First-principles data

| Compound | Space group | Case | measured | Functional | Result |
|---|---|---|---|---|---|
| YNbO4 | P2/c, no. 13 | - | YNbO4 (monoclinic fergusonite, C2/c): band gap 4.55 eV (powder, UV-vis diffuse reflectance) | PBEsol | theoretical VBM–CBM gap 3.34 eV |
| ZnSe | P63mc, no. 186 | keeping the ZnS lattice | unstrained ZnSe (F-43m): band gap 2.67 eV (300 K, direct) | PBE | theoretical minimum vertical band gap 1.807 eV |
| cristobalite-type BAsO4 | I-4 | - | - | rSCAN | formation energy per atom -1.86 eV/atom |
| Zn2Cl3Br | P3m1, no. 156 | - | - | HSE06@PBE | theoretical minimum vertical band gap 4.427 eV |